Crystal, Space group, System, Theory, Remark, Result, experimental value
greenockite (CdS), -, at 2 GPa, Stillinger-Weber (force field), -, volume 24 A^3/atom, CdS (P63mc) at ambient pressure: volume 25.12 Å³/atom (diffraction)
AlB2-type B2V, -, -, PBEsol, -, bulk elastic modulus 300 GPa, bulk modulus 286 GPa
CsCl-type InSb, Pm-3m, -, PBEsol, without LO-TO splitting, highest Γ-point phonon frequency 86 cm⁻¹, "InSb (zincblende, F-43m): highest zone-centre phonon 179.6 cm⁻¹ (300 K, polarized micro-Raman)"
rock-salt TiC, Fm-3m, -, PBEsol, -, elastic modulus C44 174.7 GPa; isotropic Poisson ratio (VRH) 0.211; longitudinal wave velocity of the polycrystalline aggregate 10.19 km/s; transverse acoustic velocity vT in polycrystalline form 6.166 km/s; θD from the mean sound velocity 944.8 K, "C44 178 GPa (single crystal, 298 K), Poisson's ratio 0.188 (298 K), longitudinal speed of sound 10.03 km/s (298 K), transverse speed of sound 6.1 km/s (ceramic, 96% dense, pulse-echo ultrasonic), Debye temperature 845 K (calorimetric, per gram-atom of alloy, low-temperature heat capacity)"
Ta3NbRu4Sb4, P-43m, -, PBEsol, -, bulk elastic modulus 193 GPa, -
zinc-blende InP, F-43m, -, PBEsol, -, longitudinal wave velocity of the polycrystalline aggregate 4.809 km/s; transverse acoustic velocity vT in polycrystalline form 2.610 km/s; θD from the mean sound velocity 295.0 K, "longitudinal speed of sound 5.13 km/s (zincblende, 300 K), transverse speed of sound 3.1 km/s (zincblende, 300 K), Debye temperature 321 K"
BeCdSeTe, Pmm2, -, PBEsol, without LO-TO splitting, highest Γ-point phonon frequency 464 cm⁻¹, -
Ge3Si, P-4m2, -, r2SCAN, -, lattice parameter a 3.967 Å; lattice parameter c 5.607 Å; theoretical density 4.630 g/cm³; mean nearest-neighbour (NN) spacing 2.419 Å, -
NaYS2, R-3m, -, PBEsol, -, elastic modulus C33 68.69 GPa; elastic modulus C44 26.70 GPa; isotropic Poisson ratio (VRH) 0.232; longitudinal wave velocity of the polycrystalline aggregate 5.249 km/s; transverse acoustic velocity vT in polycrystalline form 3.102 km/s; θD from the mean sound velocity 364.6 K, -
ScCuS2, P3m1, "+1.6% uniaxial strain along [0001], other dimensions held", PBEsol, -, hole eff. mass (directional harmonic avg.) 0.414 m0; energy difference ΔE with respect to the unstrained lattice 2.052 meV atom⁻¹; axial stress under uniaxial loading (tensile positive) 2.546 GPa, -
AgPSr, P63/mmc, -, LDA, -, volume 22 A^3/atom, volume 23.09 Å³/atom (diffraction)
Ag3Li2Mg, P-3m1, -, PBEsol, -, bulk elastic modulus 57 GPa, -